Computed values

Ca3SiO (Imma), -1% uniaxial strain along [010] by HSE06 => calculated smallest direct gap 0.531 eV, energy relative to the unstrained cell 0.878 meV/atom, uniaxial stress, positive in tension -1.192 GPa [experimental value: unstrained Ca3SiO (Imma): band gap 0.87 eV (powder, diffuse reflectance)]
Ti4S2Te3Se3 (Pm) by HISS => calculated smallest direct gap 0.781 eV
Ca2ScAgS4 (P2/m), +2.4% [100] uniaxial strain by GLLB-SC => calculated smallest direct gap 2.461 eV
Ga2SSe2 (P-3m1), using the Sb2SSe2 cell parameters by r2SCAN+rVV10 (remark: doubtful: the gap is so narrow that the bands may be crossed or inverted) => calculated smallest direct gap 0.500 eV
SnS2 (tin disulfide) (R-3m), -1.2% [1-100] uniaxial strain by LDA (VWN) => calculated smallest direct gap 1.224 eV [experimental value: unstrained SnS2 (CdI2 type, P-3m1): smallest direct gap 2.88 eV (single crystal, forbidden direct transitions, optical absorption)]
BaCaMo2O8 (I-4) by HSE06 => calculated smallest direct gap 5.143 eV, median energy of the optical transitions 9.328 eV
SrO2 (strontium peroxide) (Pnma), -0.8% equibiaxial strain in (001) by HSE06 => calculated smallest direct gap 4.745 eV, median energy of the optical transitions 11.62 eV
InBPSb (P3m1), -2.4% [1-100] uniaxial strain by HSE06 => calculated smallest direct gap 1.170 eV
SnPb7Se4Te4 (Pm), -2.4% equibiaxial strain in (010) by HSE06 => calculated smallest direct gap 0.536 eV
Cd4Hg2SeTe5 (Cm) by HSE06 => calculated smallest direct gap 0.837 eV
CCl3F3Ge (C2/m), +3% [100] uniaxial strain by rev-vdW-DF2 => calculated smallest direct gap 4.814 eV
AuAsTe (C2/c) by HSE06 => calculated smallest direct gap 1.114 eV
CaTeF6 (C2/m) by DD-RSH-CAM => calculated smallest direct gap 8.475 eV, median energy of the optical transitions 13.18 eV
Cs2Hg2Te3 (C2/m), +1.5% shear strain between [100] and [010] by r2SCAN => calculated smallest direct gap 0.447 eV
K2TeBrCl5 (I4mm), +2.4% [100] uniaxial strain by evGW0@r2SCAN => calculated smallest direct gap 4.493 eV
Ba2TiSnO6 (Fm-3m) by HSEsol => calculated smallest direct gap 4.497 eV
ZnSnO3 (zinc metastannate) (R32) by LDA => calculated smallest direct gap 1.223 eV [experimental value: ZnSnO3 (R-3): optical gap 3.7 eV (at an unstated temperature, by optical absorption)]
C4H3F2N (Pbca) by GW (G0W0@r2SCAN) => calculated smallest direct gap 6.192 eV
Mg5S2SeTe2 (C2/m) by HSE06 => calculated smallest direct gap 1.585 eV
Ca3In3Si2TaO14 (P321) by HSE06 => calculated smallest direct gap 4.740 eV, hole mass (harmonic mean over directions) 4.036 m_e
Ga5PAs2Sb2 (I-4m2) by HSE06 => calculated smallest direct gap 0.840 eV, hole mass (harmonic mean over directions) 0.124 m_e
SnGeSSe (P21/m), +2% equibiaxial strain in (001) by GW (G0W0@PBEsol) => calculated smallest direct gap 1.503 eV
Ta2MoO8 (Cmm2) by PBE0@PBE => calculated smallest direct gap 3.922 eV
MgCd3Se4 (C2/m) by r2SCAN => calculated smallest direct gap 0.546 eV
Rb2SrCdBi2 (P-4m2) by HSEsol => calculated smallest direct gap 0.537 eV
InGaS3 (Cmc21), -2.4% equibiaxial strain in (010) by r2SCAN+D3(BJ) => calculated smallest direct gap 2.684 eV [experimental value: unstrained InGaS3 (P61): band gap 2.73 eV (imaging spectroscopic ellipsometry)]
BiTe2Br4 (P-1) by HSE06+D3 => calculated smallest direct gap 1.687 eV
Y2NiZnO6 (C2/m) by vdW-DF3-opt2 => calculated smallest direct gap 1.147 eV
Mg3Hg4Se7 (R3m), R3m order with 14% unlike pairs by HSE06 => calculated smallest direct gap 0.502 eV
TiRuAl2 (F-43m), +2.25% equibiaxial strain in (111) by GW (G0W0@HSE06) => calculated smallest direct gap 0.554 eV
PbRuO3 (P21/m), at 8 gigapascals by HSE06+D3 => calculated smallest direct gap 1.002 eV, hole mass (harmonic mean over directions) 0.528 m_e
Na2H16SO12 (P-1), +0.75% equibiaxial strain in (001) by HSE06+D3 => calculated smallest direct gap 7.146 eV